Simulation summary

crystal  space group  system  method  result  experiment
CaAuAs  No. 187  +3% [1-100] uniaxial strain  r2SCAN  DOS near EF (about ±0.2 eV) 0.224 states/eV per atom; Fermi-surface average of vF 4.315 10⁵ m/s; strain energy Es 5.322 meV per atom; uniaxial stress σ (positive in tension) 2.414 GPa  -
Ta4CuAgAl6  C2/m  -  MACE-MPA-0 (machine-learned potential)  B0 169 GPa  -
monoclinic CaGe2O5  -  -  PBEsol  mean atomic volume 11.4 A^3/atom  CaGe2O5 (P1): volume 11.28 Å³/atom (diffraction)
MgCd2S2Te  No. 156  (0001) plane strained biaxially by +1.5%  DSH  calculated minimum direct energy gap 1.565 eV  -
BaCuGe  No. 194  -  OFR2  calculated bandgap 0.00 eV  -
CaAl  No. 63  keeping the SrAl lattice  r2SCAN  DOS near EF (about ±0.2 eV) 0.606 states/eV per atom; Fermi-surface average of vF 4.831 10⁵ m/s  -
SrAl4O7  C2/c  -1% uniaxial strain along [010]  r2SCAN  lowest ω_opt(Γ) (< 0 if imaginary) 99.19 cm^-1; ⟨ε∞⟩ 2.660; n_avg (long-wavelength limit, mean over directions) 1.631  unstrained SrAl4O7 (C2/c): refractive index 1.64 (at 589 nm, greatest principal value)
Tl2MgF4  I4/mmm  -  EV93  calculated bandgap 4.10 eV  -